Computed values

DFT (PBE) predicts that Sr3HfTi2O9 (P4/mmm) (+2% biaxial strain in the (001) plane, other dimensions held) has an average nearest-neighbor distance ⟨d_NN⟩ of 2.164 Å, a shortest center-to-vertex distance in the O coordination polyhedron of 1.927 Å and a longest O bond length in the first coordination shell of 2.111 Å. DFT (LDA) gives ordered ZrSi0.5Ge0.5 (Pmn2_1, no. 31) (-1% biaxial strain in the (001) plane) a DOS near E_F (about ±0.2 eV) of 0.246 states/eV per atom, an E(ε) − E(0) of 3.542 meV/atom and an average in-plane stress (tensile positive) of -3.311 GPa. DFT (PBE) gives AgAl (R-3m, no. 166) a v_t (polycrystal) of 1.792 km s⁻¹ and a Θ_D (elastic) of 234.7 K. DFT (PBEsol) gives O6SnSr2Zr (I4/m, no. 87) (+1.6% uniaxial strain along [001]) a mean lateral strain ε_lat of -0.451 %. HSE06@PBE gives ordered Ga0.5Al0.5P0.375As0.625 (Pm, no. 6) (+0.8% uniaxial strain along [010]) a calculated minimum vertical band gap of 1.770 eV. MACE-MPA-0 (machine-learned potential) predicts that AgScSe2 (I4_1/amd, no. 141) has an average volume per atom of 22.8 Å³/atom. EAM (force field) gives CoFe9Pt2 (P2/m, no. 10) an average volume per atom of 11.5 Å³/atom. DFT (PBE) gives AlInO3 (R3, no. 146) (remark: doubtful: the result may have an error that comes from the set-up or the analysis) a first-shell ⟨d⟩ at the In site of 2.159 Å. DFT (r2SCAN) gives MnBi (manganese bismuthide) (P6_3/mmc, no. 194) (+2.4% biaxial strain in the (0001) plane, other dimensions held) a DOS near E_F (about ±0.2 eV) of 0.390 states/eV per atom, a mean Fermi velocity ⟨v_F⟩ of 5.802 10⁵ m/s, a near-E_F spin polarization of -2.45 % and a maximum local spin moment of 3.872 μB. In experiments on unstrained MnBi (P63/mmc), the ordered moment is 4.18 μB (for Mn, 10 K, neutron powder diffraction). PBE+D3(BJ) gives BiSbTe3 (R3m) a lattice constant a of 4.330 Å, a unit-cell parameter c of 30.05 Å, a crystallographic density D_x of 7.286 g cm⁻³ and an average nearest-neighbor distance ⟨d_NN⟩ of 3.063 Å. DFT (PBEsol) gives an atomically thin sheet of GeS (germanium(II) sulfide) (+1.2% biaxial strain in its plane) an average nearest-neighbor distance ⟨d_NN⟩ of 2.372 Å, a thickness t measured between outermost atomic centres of 2.412 Å, a shortest center-to-vertex distance in the S coordination polyhedron of 2.372 Å and a longest S bond length in the first coordination shell of 2.519 Å. DFT (PBEsol) predicts that HfSrZn2 (P4/mmm, no. 123) has an average volume per atom of 21.2 Å³/atom. DFT (PBE) predicts that cubic scandium dodecaboride (-2.25% biaxial strain in the (110) plane, other dimensions held) has a DOS near E_F (about ±0.4 eV) of 0.077 states/eV per atom. DFT (r2SCAN) predicts that AlPO4 (aluminum orthophosphate) (I-4, no. 82) (+1% biaxial strain in the (001) plane) has a lattice constant a of 5.047 Å, a unit-cell parameter c of 7.353 Å, a crystallographic density D_x of 2.162 g cm⁻³, an average nearest-neighbor distance ⟨d_NN⟩ of 1.562 Å, a shortest center-to-vertex distance in the O coordination polyhedron of 1.527 Å and a longest O bond length in the first coordination shell of 1.527 Å. Experiment gives unstrained AlPO4 (I-4) a = 4.85, c = 6.6 Å (diffraction). Experiment gives unstrained AlPO4 (P3121) a density of 2.57 g/cm³ (printed as specific gravity). HSE06@PBE predicts that BaPbSn2O6 (I-42m) (+3% biaxial strain in the (001) plane) has a calculated minimum vertical band gap of 2.115 eV. CHGNet 0.3.0+D3(BJ) (machine-learned potential) predicts that LaNbO8Si2 (I-4m2, no. 119) has an average volume per atom of 12.0 Å³/atom. optB88-vdW gives INbP (P-6m2, no. 187) (at 2 GPa) a calculated bandgap energy of 0.00 eV. WC gives beta-HgS (F-43m) an average volume per atom of 25.6 Å³/atom. When it is measured, the volume is 25.05 Å³/atom (diffraction). PET-MAD-S 1.6 (machine-learned potential) predicts that In2NAs (R3m) (remark: without LO-TO splitting) has an ω_max(Γ) of 501 cm⁻¹. DFT (PBE) gives SnSi3O8 (Pmm2) (+2% uniaxial strain along [001]) an effective mass of electrons of 0.32 m0. DFT (PBEsol) predicts that CoRu3 (P-6m2, no. 187) (+2% biaxial strain in the (0001) plane) has a lattice constant a of 2.713 Å, a unit-cell parameter c of 8.138 Å, a crystallographic density D_x of 11.60 g cm⁻³, an average nearest-neighbor distance ⟨d_NN⟩ of 2.543 Å and a longest Co bond length in the first coordination shell of 2.713 Å. PBEsol+D3(BJ) predicts that ordered AlP0.25As0.75 (Pmm2, no. 25) (+3% biaxial strain in the (001) plane) has a calculated bandgap energy of 0.96 eV. DFT (LDA) gives AlN4Sc2Y (Cm, no. 8) (-0.75% biaxial strain in the (100) plane) (remark: doubtful: the gap is so narrow that the bands may be inverted) an effective mass of electrons of 0.25 m0. DFT (r2SCAN) predicts that Bi2FeO6Ru (R3, no. 146) (+2% biaxial strain in the (0001) plane) has a net magnetization of 0.49 μ_B/atom. DFT (r2SCAN) gives CNZr2 (P4/mmm, no. 123) (+2.25% uniaxial strain along [100]) an average volume per atom of 12.7 Å³/atom. PET-OMat-S (machine-learned potential) gives Ba2Hf4O12PbSr (I4/mmm, no. 139) (-1.6% uniaxial strain along [100]) an average volume per atom of 14.4 Å³/atom. DFT (PBEsol) predicts that cristobalite-like GeSe2 (I-42d) (-0.8% uniaxial strain along [100]) has an average volume per atom of 26.7 Å³/atom. DFT (PBE) predicts that NbP (niobium monophosphide) (I4_1md, no. 109) (-3% biaxial strain in the (100) plane) has an average volume per atom of 15.4 Å³/atom. DFT (PBEsol) gives HfPt3S8 (C2/m, no. 12) (remark: doubtful: it includes the strain energy of another functional's geometry) a formation energy from the elements of -0.73 eV/atom. SevenNet-0 (machine-learned potential) predicts that ordered Na0.5Li0.5NbO3 (R3, no. 146) (+3% uniaxial strain along [0001]) has an average volume per atom of 12.2 Å³/atom. DFT (PBEsol) gives rutile hafnium dioxide (+2% uniaxial strain along [110]) an average volume per atom of 12.7 Å³/atom. Experimentally, unstrained HfO2 (P21/c) has a volume of 11.53 Å³/atom (diffraction). PET-OMAD-S+D3(BJ) (machine-learned potential) gives Pb2ScNbO6 (PSN) (Amm2, no. 38) (+1.5% uniaxial strain along [100]) an average volume per atom of 13.4 Å³/atom.